Simulation summary

## NiCuAl (F-43m), on the lattice of PtCuAl
RPBE results
magnetic moment: 0.00 μB/atom

## MnPTe₃ (R3̄, no. 148)
rev-vdW-DF2 results
magnetic moment: 0.33 μB/atom

## CoFeNiPd (Pmmm, no. 47), +3% uniaxial deformation along [010]
GGA-PBEsol results
magnetic moment: 1.41 μB/atom
experiment: unstrained Fe0.25Co0.25Ni0.25Pd0.25 (alloy, Fm-3m): saturation moment per atom 1.478 μB (magnetization isotherm at 50 K)

## ClFe₂P (P4mm, no. 99), uniaxial strain ∥ [110]: +2%, transverse dimensions constant
r²SCAN+rVV10 results
magnetic moment: 1.33 μB/atom